DFT results

Ti4NiAl7 in #71 / DFT-HSE06 / computed band gap 0.00 eV
Ba3As in R-3m, (11-20) surface, 6.9 Å film / MS-PBEl / work function 2.24 eV
Zr3Co3Zn2Hg in #38 / DFT (LDA) / density of states within about 0.4 eV of the Fermi level 0.823 states/eV per atom / largest spin moment on one atom 0.002 μB
Hf3Zr2VN6 in #99, neutral N vacancy (Vac_N) (site 4 of 6), 48-atom supercell / DFT-r2SCAN (remark: not the ground state; doubtful) / net spin moment of the cell 8.572 μB
Cr16CoNi in #12 / DFT-PBEsol / magnetic moment 0.14 μB/atom
Cd4Hg2Se3Te3 in #156 / PBE0 / computed widest gap near the Fermi level 1.033 eV / computed gap between filled and empty levels 1.033 eV
La2Pd4InGe3 in #115, neutral Ge vacancy (VGe) (4-fold site), 30-atom supercell / HSEsol / density of states within about 0.4 eV of the Fermi level 0.526 states/eV per atom
indium gallium zinc oxide in #160, Be substituting for Zn (BeZn), 1 of 7 replaced / SOGGA (remark: doubtful: it includes the strain energy of another functional's geometry) / substitution energy -1.87 eV
HfNiAl5 in #123, Zr substituting for Hf (ZrHf), 1 of 4 replaced / DFT-PBEsol / density of states within about 0.4 eV of the Fermi level 0.384 states/eV per atom
Ti2S3 in R-3, Cl substituting for S, 1 in 18 / DFT (LDA) / density of states within about 0.4 eV of the Fermi level 0.677 states/eV per atom
TiGeSe6 in #2, vanadium substituting for Ti, 1 of 4 replaced / DFT (LDA) (remark: doubtful: it includes the strain energy of another functional's geometry) / substitution energy 1.56 eV
scandium orthovanadate in #63, Ti substituting for vanadium (Ti_V), 1 of 6 replaced / DFT-r2SCAN / computed widest gap near the Fermi level 3.201 eV / computed gap between filled and empty levels 0.000 eV [measured: undoped ScVO4 (I41/amd): optical gap = 3.49 eV (77 K, lowest band of the luminescence excitation spectrum)]